Benchmark for Na2In2SiS6 (Cc)

### Band gap
| source | value | notes |
|---|---|---|
| HSE | 3.48 eV | calculated |
| PBE+D3 | 2.30 eV | calculated |
| PBE0, on the r2SCAN structure | 4.16 eV | calculated |
| DFT-LDA | 2.21 eV | calculated |
| GGA-PBE | 2.28 eV | calculated |
| DD-r2SCANH with spin-orbit coupling, on the r2SCAN structure | 4.36 eV | calculated |
| r²SCAN | 2.85 eV | calculated |
| r2SCANh, on the r2SCAN structure | 3.48 eV | calculated |
| rVV10 | 1.98 eV | calculated |
| HSEsol | 3.48 eV | calculated |
| revTPSS | 2.63 eV | calculated |
| r2SCANh | 3.51 eV | calculated |
| HLE17, on the r2SCAN structure | 3.01 eV | calculated |
| QSGW, on the r2SCAN structure | 4.84 eV | calculated |
| measured | 3.27 eV | monoclinic |

### Density
| source | value | notes |
|---|---|---|
| r2SCAN+rVV10 | 3.05 g/cm³ | calculated |
| r²SCAN | 2.96 g/cm³ | calculated |
| measured | 3.065 g/cm³ | monoclinic, single crystal, X-ray density |

### Volume
| source | value | notes |
|---|---|---|
| r²SCAN | 25.26 Å³/atom | calculated |
| HSE | 25.59 Å³/atom | calculated |
| revPBE+D3 | 23.69 Å³/atom | calculated |
| vdW-DF-cx | 24.79 Å³/atom | calculated |
| revPBE | 27.48 Å³/atom | calculated |
| SCAN | 24.91 Å³/atom | calculated |
| GGA-PBE | 26.18 Å³/atom | calculated |
| vdW-DF2 | 26.66 Å³/atom | calculated |
| GGA-PBEsol | 24.83 Å³/atom | calculated |
| PBE0 | 25.53 Å³/atom | calculated |
| LAK | 25.35 Å³/atom | calculated |
| rev-vdW-DF2 | 24.9 Å³/atom | calculated |
| PBE+D3 | 24.23 Å³/atom | calculated |
| DFT-LDA | 23.46 Å³/atom | calculated |
| measured | 24.43 Å³/atom | 293 K, diffraction |